Calculated properties

- cubic antiperovskite Na3OCl, sulfur at the chlorine position, 1-in-8 replacement: r²SCAN unit cell dimension a 4.459 Å, average bond length at the dopant site (12 nearest neighbors) 3.053 Å, ΔV/V (per-atom volumes) 0.116 %
- Mo4 S3 Se4 Te1 (Cm, monoclinic): PBE+D3(BJ) unit cell dimension a 26.09 Å, length of lattice vector b 3.256 Å, lattice parameter c 5.621 Å
- Mg3 O5 Zn2 (Immm, orthorhombic), arsenic at the oxygen position (site 1 of 3), 20% As-doped: GGA-PBEsol unit cell dimension a 2.898 Å, length of lattice vector b 5.496 Å, lattice parameter c 15.27 Å, average bond length at the dopant site (6 nearest neighbors) 2.691 Å, ΔV/V (per-atom volumes) 27.61 %
- A15 V3Ge, silicon at the germanium position, 1-in-8 replacement: r²SCAN unit cell dimension a 4.729 Å, average bond length at the dopant site (12 nearest neighbors) 2.609 Å, ΔV/V (per-atom volumes) -0.430 %
- Si7 Sn1 (Pmm2, orthorhombic), arsenic at the tin position, 1-in-4 replacement: GGA-PBE unit cell dimension a 3.936 Å, length of lattice vector b 7.884 Å, lattice parameter c 5.590 Å, average bond length at the dopant site (4 nearest neighbors) 2.459 Å, ΔV/V (per-atom volumes) -1.759 %
- As2 Ga2 In1 Sb1 (P3m1, trigonal): DFT-LDA unit cell dimension a 4.178 Å, lattice parameter c 10.25 Å, ρ 5.636 g/cc, nearest-neighbor distance averaged over all atoms 2.508 Å, minimum interatomic distance 2.421 Å
- YGa2 (P6/mmm): r²SCAN unit cell dimension a 4.171 Å, lattice parameter c 4.141 Å [experiment: a = 4.211, c = 4.112 Å (diffraction)]
- Cd1 Pt2 Zn1 (P4/mmm, tetragonal), tin at the cadmium position, 1-in-8 replacement: GGA-PBEsol unit cell dimension a 2.909 Å, lattice parameter c 7.267 Å, average bond length at the dopant site (12 nearest neighbors) 2.882 Å, ΔV/V (per-atom volumes) 0.321 %
- Cs2SiSe4 (P-1), Ga substituting for Si, 1 in 4: GGA-PBEsol unit cell dimension a 7.357 Å, length of lattice vector b 8.472 Å, lattice parameter c 9.649 Å, average bond length at the dopant site (4 nearest neighbors) 2.413 Å, ΔV/V (per-atom volumes) -0.812 %
- WC-type NbN: GGA-PBEsol unit cell dimension a 2.933 Å, lattice parameter c 2.856 Å [experiment: a = 2.95, c = 2.772 Å (WC type, N-deficient, NbN0.80-NbN0.90)]
- C1 Hf1 N2 Zr2 (I4mm, tetragonal): GGA-PBE unit cell dimension a 3.257 Å, lattice parameter c 13.91 Å, ρ 9.022 g/cc, nearest-neighbor distance averaged over all atoms 2.287 Å, minimum interatomic distance 2.258 Å
- Co2 Pd1 (I4/mmm, tetragonal), nickel at the palladium position, 11.1% Ni-doped: GGA-PBE unit cell dimension a 2.629 Å, lattice parameter c 10.69 Å, average bond length at the dopant site (12 nearest neighbors) 2.619 Å, ΔV/V (per-atom volumes) -1.394 %